Simulation summary

HSEsol predicts that In7N3As3Sb in Imm2, No. 44 has a calculated bandgap energy of 0.00 eV.

HSE12s predicts that Al2BPAs2 in P3m1 (+0.5% biaxial strain in the (0001) plane) has a calculated bandgap energy of 1.06 eV.

DSH gives AlO in Immm, No. 71 a calculated bandgap energy of 3.44 eV.

HSE12s+SOC predicts that Hg2TeSe in Pmn21, No. 31 has a calculated bandgap energy of 0.63 eV.

r²SCAN+SOC gives CaIn2PbI3Br3 in P1 a calculated bandgap energy of 2.29 eV.

DD-r²SCANH predicts that Zn4MgS3Te2 in Imm2, No. 44 has a calculated bandgap energy of 2.40 eV.

HISS gives Mo2TiTa in Cmmm, No. 65 (keeping the TaWMo2 lattice) a calculated bandgap energy of 0.00 eV.

In experiments on unstrained Cu2MgSiS4 (Pmn21), the band gap is 3.2 eV (powder, UV/Vis/NIR diffuse reflectance). SCAN+rVV10 gives wurtz-stannite Cu2MgSiS4 (-2.4% (010) biaxial strain) a calculated bandgap energy of 2.34 eV.

HISS+SOC predicts that In3CuLa4 in Pmm2, No. 25 (ε = +1% along [010], all other strain components zero) has a calculated bandgap energy of 0.00 eV.

HISS+SOC gives Cu3Sr2O5 in Cmmm, No. 65 a calculated bandgap energy of 0.00 eV.

r2SCAN meta-GGA gives SbSO in I4/mmm, No. 139 a calculated bandgap energy of 0.00 eV.

In experiments on SrSe (Fm-3m), the band gap is 3.81 eV (NaCl structure, 2 K, indirect, X-Gamma). B3PW91 predicts that rock-salt SrSe in Fm-3m has a calculated bandgap energy of 3.79 eV.

LDA (VWN) gives CrV3 in Fm-3m, No. 225 a calculated bandgap energy of 0.00 eV.

B3LYP predicts that B5PAsSb3 in R3m, No. 160 (-1.5% (10-10) biaxial strain) has a calculated bandgap energy of 1.65 eV.

mTASK predicts that BiSb3SSeTe4 in Cm has a calculated bandgap energy of 0.92 eV.

MS-B86bl gives Pb2AlNbO6 in Fm-3m a calculated bandgap energy of 2.73 eV.

HSE06 hybrid DFT predicts that SnHgAgCuS4 in I-4, No. 82 has a calculated bandgap energy of 0.87 eV.

r²SCANh predicts that CdNa2I4 in Cmmm, No. 65 has a calculated bandgap energy of 3.51 eV.

DFT (PBEsol) gives GaLaSe2 in P21, No. 4 a calculated bandgap energy of 0.52 eV.

B3LYP predicts that AuCa2P in Fm-3m, No. 225 has a calculated bandgap energy of 1.09 eV.

N12-SX gives Zn3Mg2S4Se in R3m, No. 160 a calculated bandgap energy of 3.04 eV.

HSE06 hybrid DFT gives CdSnTe2 in P3m1, No. 156 a calculated bandgap energy of 0.45 eV.

Experiment gives VYO4 (I41/amd) an optical gap of 4.0 eV (absorption edge, approximate). r²SCANh predicts that VYO4 in I41/amd, No. 141 has a calculated bandgap energy of 4.20 eV.

optPBE-vdW predicts that Cd2RuZn3 in R-3m has a calculated bandgap energy of 0.00 eV.